{"formula": "Ge2HgS2Te", "sg": "No. 164", "case": "4.5 GPa", "xc": "r2SCAN+rVV10", "average volume per atom [Å³ per atom]": 20.8}
{"formula": "C6H4S4", "sg": "No. 14", "case": "6 GPa", "xc": "r2SCAN+D3(BJ)", "average volume per atom [Å³ per atom]": 10.9, "observed": "C6H4S4 (P21/c) at ambient pressure: volume = 13.96 Å³/atom (150 K, diffraction)"}
{"formula": "Co4PtSi5", "sg": "No. 83", "xc": "HSE06", "remark": "doubtful", "average volume per atom [Å³ per atom]": 11.2}
{"formula": "V2CrRh5", "sg": "No. 8", "xc": "r²SCAN", "remark": "doubtful", "average volume per atom [Å³ per atom]": 13.5}
{"formula": "CuPdAu7", "sg": "No. 162", "xc": "PET-OMAD-S (machine-learned potential)", "average volume per atom [Å³ per atom]": 16.1}
{"formula": "CoFe3Ni4", "sg": "No. 123", "xc": "PET-OMat-S (machine-learned potential)", "average volume per atom [Å³ per atom]": 11.1}
{"formula": "Hf2Mo2C3", "sg": "No. 166", "xc": "PET-OMat-S (machine-learned potential)", "average volume per atom [Å³ per atom]": 12.8}
{"formula": "Ba3Sr2CdO6", "sg": "No. 5", "xc": "r²SCAN", "average volume per atom [Å³ per atom]": 18.7}
{"formula": "Ag8Ni", "sg": "No. 139", "xc": "EAM (force field)", "average volume per atom [Å³ per atom]": 16.6}
{"formula": "Zn2Ge", "sg": "No. 225", "xc": "r²SCAN", "average volume per atom [Å³ per atom]": 17.7}
{"formula": "CsKNa2Mg4Bi4", "sg": "No. 107", "xc": "PET-OMAD-S (machine-learned potential)", "average volume per atom [Å³ per atom]": 33.3}
{"formula": "IrPtAg2Al4", "sg": "No. 99", "case": "under uniaxial strain of +3% in the [100] direction", "xc": "r2SCAN+SOC", "average volume per atom [Å³ per atom]": 15.2}